Calculated properties

Task: estimate the HSE06 result for Zn3CdO2SeS (P1) (remark: doubtful: it includes the strain energy of another functional's geometry).
Answer: ΔE_mix vs. C2 Zn3CdO2S2 and C2 Zn3CdO2Se2 4.326 meV/atom

Measurements on CdO (Fm-3m) find a volume of 12.95 Å³/atom (diffraction).
Task: estimate the PET-OMAD-S (machine-learned potential) result for cadmium(II) oxide (F-43m).
Answer: mean atomic volume 16 Å³ per atom

Task: estimate the r²SCAN result for BaZn2O3 (Immm).
Answer: maximum phonon frequency at Γ (simulation cell) 566.4 1/cm

Task: estimate the GGA-PBEsol result for ordered In0.8Al0.2P0.8Sb0.2 (Imm2).
Answer: mean atomic volume 26 Å³ per atom